Calculated properties

With HSE06, we obtain for magnesium scandium selenide (MgSc2Se4) in P-42m a theoretical VBM–CBM gap of 3.2 eV. Experiment gives MgSc2Se4 (Fd-3m) an optical gap of 2.3 eV (a weak edge, below a stronger one near 2.8 eV, at 295 K, from a Tauc plot of absorption, on a powder). With HSE06, we obtain for ordered In0.75Ga0.25Sb in P4/mmm a theoretical VBM–CBM gap of 0.0 eV. Calculations on Hg2Cd4S3Se3 in P3m1 (at 2 GPa) with HSE06 yield a theoretical VBM–CBM gap of 1.0 eV. Calculations on Tl2AsBi in I-42d with AM05 yield a theoretical VBM–CBM gap of 0.0 eV.